Calculated properties

Cd₄SeS₃ (Pmn2₁), Fᵢ
functional: the study of a defect (r2SCAN, against HSE06's band edges)
defect's formation energy in mid-gap, under the growth that favours it: 0.93 eV
interstitial's formation energy in mid-gap, from its element: -2.05 eV

Ti₂Ge (I4/mcm)
functional: r2SCAN meta-GGA
volume: 16.1 Å³/atom

Cd2TeSe (R3m)
functional: r2SCAN+rVV10
shear modulus: 14 GPa
Young's modulus: 38 GPa

Ti₁₅GeS₃₂ (R3̄m)
functional: r2SCANh
energy of formation: -1.43 eV/atom

Ag9GaSe6 (P213)
functional: r2SCAN meta-GGA
volume: 21.9 Å³/atom
experimental value: volume 21.52 Å³/atom (diffraction)

double perovskite Ba₂NdNbO₆
functional: HSE06 hybrid DFT
remark: 4f levels left out
calculated band gap: 4.56 eV
experimental value: Ba2NdNbO6 (C2/m): band gap 3.9 eV (nanostructure, UV-visible absorption)

Ag2ZnSiTe4 (I-4), gap: HSE06, wavelength: 589, thickness: 500
functional: r2SCAN meta-GGA
calculated Kane energy of the transition across the least direct gap: 2.99 eV

Gd₂TiO₅ (Pnma)
functional: r2SCAN (on a learned potential's structures, which DFT didn't relax again where its forces were small, with any size correction from that potential's own relaxations)
migration barrier for interstitial Cu along the easiest path: 0.209 eV

MgAl2GeN4 (I-42m)
functional: a calculation of effective masses (r2SCAN on HSE06's structure, without spin-orbit coupling)
distance from the electrons' edge to the other spin's: 0.00 eV
electrons' distance to the next band at their edge: 0.10 eV
holes' least distance to the next band, among the states near their edge: 0.00 eV
hole mass in the lightest direction: 1.97 mₑ
hole mass in the heaviest direction: 2.06 mₑ
distance from the holes' edge to the other spin's: 0.00 eV

Fe₃NiAs₄ (Pm)
functional: r2SCAN+rVV10
net moment: 0.23 μB/atom

Ge₃As₂Se₆ (R3̄m)
functional: HSE06+D3
calculated least direct gap: 0.52 eV
calculated band gap with spin-orbit coupling: 0.44 eV
density: 5.95 g/cm³
energy above competing phases: 89 meV/atom

Cu2MgGeTe4 (I-42m)
functional: r2SCAN+rVV10
shear modulus: 21 GPa
Young's modulus: 56 GPa